Calculated properties

Na4CuO3 [Immm] / DFT-HSE06 / heat of formation -1.06 eV per atom
monoclinic GeLa2MgO6 [No. 14] / DFT-r2SCAN / net magnetization 0.00 μ_B/atom
trigonal Cr2Zn [No. 164] / DFT-r2SCAN / B_0 81 GPa
AuGaHfO3 [R-3m] / DFT-r2SCAN / heat of formation -2.25 eV per atom
monoclinic PdTe4 [No. 5] / r2SCAN+rVV10 / heat of formation -0.18 eV per atom
Cu2Zn [Fm-3m] / DFT-r2SCAN / shear modulus of elasticity 50 GPa / elastic modulus (E) 135 GPa [measured: Cu2Zn (phase not stated): Young's modulus = 99.665 GPa (transverse vibrations)]
orthorhombic AgGaNb2S5 [No. 29] / r2SCAN+rVV10 / D_calc 5.06 g cm⁻³ / decomposition energy ΔE_d (compound minus competing phases) 44 meV atom⁻¹ / cohesive energy of the solid 4.89 eV per atom
marcasite-type manganese diantimonide [No. 58] / DFT-r2SCAN / B_0 55 GPa
tetragonal NbScSe4 [No. 91] / r2SCAN+rVV10 / heat of formation -1.27 eV per atom
NaCaAs [F-43m], (111) surface / DFT-r2SCAN (remark: may be polar) / surface energy 0.57 J/m²
FeGaAlRhO6 [R3] / r2SCAN+U / computed E_gap 1.43 eV
Ba2HfOS3 [Pnma] / DFT-r2SCAN / heat of formation -2.45 eV per atom
cubic Co4CuNi8Zn3 [No. 221] / DFT-r2SCAN / shear modulus of elasticity 45 GPa / elastic modulus (E) 125 GPa
hexagonal PdSb3V3 [No. 194] / r2SCAN+rVV10 / site magnetic moment (max.) 1.91 Bohr magnetons / μ_0M 0.00 T / magnitude of the spin polarisation P at the Fermi energy 0.00 % / energy of the lowest non-ferromagnetic order relative to the ferromagnetic state -125 meV per magnetic atom
cubic perovskite CuLaO3 / r2SCAN+U / D_calc 7.32 g cm⁻³ / decomposition energy ΔE_d (compound minus competing phases) 37 meV atom⁻¹
monoclinic CdCo2NbP3 [No. 6] / r2SCAN+rVV10 / decomposition energy ΔE_d (compound minus competing phases) 56 meV atom⁻¹ / D(E_F) 0.31 per eV per atom
BaSrLaMnSiHF4 [R3m] / DFT-HSE06 / computed minimum direct band gap 1.19 eV
triclinic Fe2(SO4)2(OH)2·7H2O [No. 1] / r2SCAN+U+rVV10 / volume 8.8 Å3/atom [measured: Fe2H16S2O17 (P-1): volume = 9.30 Å³/atom (diffraction)]
monoclinic BrF2Hg [No. 14] / DFT-r2SCAN / heat of formation -1.11 eV per atom
rhombohedral holmium oxide bromide [No. 166] / r2SCAN+rVV10 / D_calc 7.12 g cm⁻³ / decomposition energy ΔE_d (compound minus competing phases) 18 meV atom⁻¹
TiWB2 [I41md] / DFT-r2SCAN (remark: with spin-orbit coupling) / decomposition energy ΔE_d (compound minus competing phases) 41 meV atom⁻¹
Pd2Si [P-62m], reaction: uptake_S / the RPA on a reaction (on r2SCAN's orbitals, with some energies from r2SCAN) (remark: with the correction of another form of a product) / energy released on reaction with solid S (RPA) 0.49 eV per S atom
(11-1) monoclinic Nd2O6TiV surface [No. 12] / DFT-r2SCAN (remark: may be polar) / surface energy 1.54 J/m²
YZrO2N [P63cm] / DFT-r2SCAN / heat of formation -3.16 eV per atom
monoclinic F2O4Ru2V [No. 12] / r2SCAN+U / heat of formation -1.76 eV per atom
orthorhombic dipotassium manganate [No. 62] / r2SCANh / computed E_gap 1.16 eV
trigonal CoCr2CuTe6 [No. 156] / r2SCAN+rVV10 / D_calc 6.76 g cm⁻³ / decomposition energy ΔE_d (compound minus competing phases) 62 meV atom⁻¹ / cohesive energy of the solid 3.43 eV per atom / D(E_F) 0.40 per eV per atom
Li2SiTeO6 [R3] / DFT-r2SCAN / volume 9.8 Å3/atom
ScCoPdSn [P4/nmm] / DFT-PBEsol / heat of formation -0.67 eV per atom
AlTiTaN4 [P2/m] / DFT-r2SCAN / volume 10.7 Å3/atom
triclinic Nb2O6Sn5 [No. 2], spin polarisation off / r2SCAN+rVV10 / D_calc 5.86 g cm⁻³ / cohesive energy of the solid 5.39 eV per atom / D(E_F) 0.064 per eV per atom
hexagonal Ge2SbSn [No. 194] / r2SCAN+rVV10 / net magnetization 0.00 μ_B/atom